| Formula | Space group | System | Theory | Remark | Result | experiment |
|---|---|---|---|---|---|---|
| Nb2VPt | P42/mmc, tetragonal | AFM stacking of FM (110) layers | PBEsol | - | density 11.29 g/cc; average nearest-neighbor distance 2.572 Å | - |
| Sn4Pb | P-3m1, trigonal | - | PBEsol | - | density 8.337 g/cc; average nearest-neighbor distance 3.296 Å; lattice parameter along the a axis 3.403 Å; average nearest-neighbor distance at the 12-coordinate Sn site 3.365 Å | - |
| Ti3Rh6MnFe2 | C2/m | - | PBEsol | not the ground state | density 9.613 g/cc; average nearest-neighbor distance 2.609 Å; lattice parameter along the a axis 8.949 Å; lattice parameter b 5.514 Å; cell parameter along the c axis 6.519 Å; conventional unit cell angle β 95.00 degrees | - |
| cotunnite-type PbBr2 | Pnma | - | PBEsol | - | density 6.818 g/cc; average nearest-neighbor distance 2.974 Å; lattice parameter along the a axis 7.951 Å; lattice parameter b 4.679 Å; cell parameter along the c axis 9.610 Å; avg. 1NN shell distance (Br site) 3.108 Å | density 6.63 g/cm³ (orthorhombic), a = 8.059, b = 4.732, c = 9.54 Å (diffraction, on the paper's own axes) |
| SrVF6 | R-3m, rhombohedral | AFM stacking of FM (10-10) layers | PBEsol | - | density 4.146 g/cc; average nearest-neighbor distance 1.947 Å | - |
| Al4Se4BrClI2 | P1, triclinic | - | HSE06+D3 | - | density 3.428 g/cc; average nearest-neighbor distance 2.353 Å; lattice parameter along the a axis 7.731 Å; lattice parameter b 7.712 Å; cell parameter along the c axis 8.415 Å; average nearest-neighbor distance at the 3-coordinate Se site 2.440 Å | - |
| PbV2O6 | P-31m, trigonal | - | HSE06 | - | density 5.889 g/cc; average nearest-neighbor distance 1.932 Å; lattice parameter along the a axis 4.963 Å; cell parameter along the c axis 5.354 Å; average nearest-neighbor distance at the 6-coordinate Pb site 2.544 Å | PbV2O6 (Pnma): density 5.88 g/cm³ |
| Ti2Cu2WRu3 | P4mm, tetragonal | - | r2SCAN | - | density 10.59 g/cc; average nearest-neighbor distance 2.575 Å; lattice parameter along the a axis 3.112 Å; cell parameter along the c axis 11.49 Å; avg. 1NN shell distance (Cu site) 2.696 Å | - |
| MoTi3S6Se2 | C2/m, monoclinic | - | r2SCAN | - | density 4.105 g/cc; average nearest-neighbor distance 2.445 Å; lattice parameter along the a axis 11.88 Å; lattice parameter b 7.096 Å; cell parameter along the c axis 6.849 Å; conventional unit cell angle β 124.3 degrees | - |
| Tl2InBr4Cl | I4mm | - | r2SCAN | - | density 5.020 g/cc; average nearest-neighbor distance 2.756 Å; lattice parameter along the a axis 7.782 Å; cell parameter along the c axis 9.598 Å; average nearest-neighbor distance at the 10-coordinate Tl site 3.715 Å | - |
| Ga6P2AsSb3 | P3m1 | - | r2SCAN | - | density 5.113 g/cc; average nearest-neighbor distance 2.477 Å; lattice parameter along the a axis 4.114 Å; cell parameter along the c axis 20.39 Å; average nearest-neighbor distance at the 4-coordinate Ga site 2.532 Å | - |
| LaFeO3 | Imma | - | r2SCAN | - | density 6.668 g/cc; average nearest-neighbor distance 2.075 Å; lattice parameter along the a axis 5.525 Å; lattice parameter b 7.833 Å; cell parameter along the c axis 5.587 Å; average nearest-neighbor distance at the 6-coordinate Fe site 2.001 Å | LaFeO3 (perovskite, Pnma): density 6.631 g/cm³ (from unit-cell volume) |